formula; space group; system; theory; result; lab value
tetragonal Fe2CoPd; P4/mmm; -0.5% biaxial strain in the (001) plane; DFT-PBEsol; ε_zz (z normal to the (001) plane) 0.641 %; -
orthorhombic TaMoNbWN4; Pmm2; +3% shear strain between [100] and [010]; DFT-PBEsol; average DOS within approximately ±0.2 eV of the Fermi level 0.396 states/eV per atom; -
orthorhombic Sr2HfTiO6; Amm2; -2% biaxial strain in the (001) plane; SevenNet-0 (machine-learned potential); "E(ε) − E(0) 10.37 meV per atom; average in-plane stress (tensile positive) -6.347 GPa"; -
AlCl3; C2/m; +1% biaxial strain in the (001) plane; revPBE+D3(BJ); volume 21.8 Å3/atom; unstrained AlCl3 (C2/m): volume = 22.09 Å³/atom (diffraction)